Nb12Ga6B5C (P-31m) by revTPSS (remark: doubtful: it includes the strain energy of another functional's geometry) → E_form -0.6 eV atom⁻¹
Sc2AsSb (R-3m) by HSE06 (remark: doubtful: it includes the strain energy of another functional's geometry) → E_form -1.4 eV atom⁻¹
triclinic Cu₃AgZn₂Sn₂S₈ (P1, triclinic) by LDA (remark: doubtful: it includes the strain energy of another functional's geometry) → E_form -0.5 eV atom⁻¹
trigonal HfTaSi₂C₄ (P3m1, trigonal) by rMS-RPBEl (remark: doubtful: it includes the strain energy of another functional's geometry) → E_form 0.0 eV atom⁻¹
pyrite-type ZnO₂ by WC → E_form -0.9 eV atom⁻¹ [observed: formation enthalpy -300 kJ/mol]
orthorhombic CaPbSn₂Te₂S₂ (Imma, orthorhombic) by r²SCAN → E_form -0.7 eV atom⁻¹
cubic ScTaCr₄ (F4̄3m, cubic) by PET-OMat-S (machine-learned potential) → E_form 0.0 eV atom⁻¹
rhombohedral Ir₃Cu₂ (R3̄m, rhombohedral) by r²SCAN+SOC (remark: doubtful: it includes the strain energy of another functional's geometry) → E_form 0.1 eV atom⁻¹
cubic BaCaScTaO₆ (F4̄3m, cubic) by LDA → E_form -3.5 eV atom⁻¹
tetragonal YSc₂ZrSb₂ (I4mm, tetragonal) by r²SCAN → E_form -0.9 eV atom⁻¹
orthorhombic InPd₄Sb₃ (Imm2, orthorhombic) by LDA (remark: doubtful: it includes the strain energy of another functional's geometry) → E_form -0.5 eV atom⁻¹
monoclinic InGa₅Se₂S₄ (Cm, monoclinic), isolated sheet, 1 ML by r²SCAN+D3(BJ) → E_form -0.7 eV atom⁻¹
rhombohedral SrZn₂In (R3m, rhombohedral) by vdW-DF3-opt1 (remark: doubtful: it includes the strain energy of another functional's geometry) → E_form -0.3 eV atom⁻¹
monoclinic RuPtO₄ (P2₁/c, monoclinic) by HSE06 (remark: doubtful: it includes the strain energy of another functional's geometry) → E_form -0.7 eV atom⁻¹
monoclinic CoRu₃Ni₄Si₄ (Pm, monoclinic) by PBEsol → E_form -0.6 eV atom⁻¹
Sc4HfAl2 (R-3m) by LDA (remark: doubtful: it includes the strain energy of another functional's geometry) → E_form -0.2 eV atom⁻¹
monoclinic Ti₃V₂N₄ (C2/m, monoclinic) by PET-OMAD-S (machine-learned potential) → E_form -1.6 eV atom⁻¹
HfTiNbSn (P4mm) by PBEsol → E_form -0.3 eV atom⁻¹
Fe3GaAl (R-3m) by SOGGA (remark: doubtful: it includes the strain energy of another functional's geometry) → E_form -0.2 eV atom⁻¹
ZrPd6Au2 (C2/m) by PBEsol → E_form -0.4 eV atom⁻¹
trigonal BaMgAsH (P3m1, trigonal) by r²SCAN → E_form -1.0 eV atom⁻¹
monoclinic Te₄BiAs₃Cl₄ (Cm, monoclinic) by rVV10 → E_form -0.5 eV atom⁻¹
orthorhombic MgTe (Pmmn, orthorhombic) by SCAN+rVV10 (remark: doubtful: it includes the strain energy of another functional's geometry) → E_form -0.9 eV atom⁻¹ [observed: MgTe (P63mc): formation enthalpy -208 kJ/mol (powder, tabulated experimental enthalpy)]
tetragonal CuAlSeS (P4̄, tetragonal) by LDA (remark: doubtful: it includes the strain energy of another functional's geometry) → E_form -0.8 eV atom⁻¹
hexagonal FeCo₄ (P6̄m2, hexagonal) by PBEsol → E_form 0.0 eV atom⁻¹
monoclinic Hf₂CoNi₆ (C2/m, monoclinic) by r²SCAN → E_form -0.4 eV atom⁻¹
orthorhombic HfZrIr₂W₂ (Imm2, orthorhombic) by MS-B86bl → E_form -0.5 eV atom⁻¹
orthorhombic Ga₄Se₃S (Pmc2₁, orthorhombic) by LDA (remark: doubtful: it includes the strain energy of another functional's geometry) → E_form -0.6 eV atom⁻¹
monoclinic TiTaCo₂Al₂Ni₂ (Cm, monoclinic) by MACE-MPA-0 (machine-learned potential) → E_form -0.3 eV atom⁻¹
Hf2ZrNbS8 (Pm) by PET-MAD-S 1.6 (machine-learned potential) (remark: doubtful: it includes the strain energy of another functional's geometry) → E_form -1.7 eV atom⁻¹
cubic Ta₃Ru (Fm3̄m, cubic) by PBEsol → E_form -0.2 eV atom⁻¹
tetragonal HfZrSi₂Se₈ (I4̄, tetragonal) by r²SCAN → E_form -0.8 eV atom⁻¹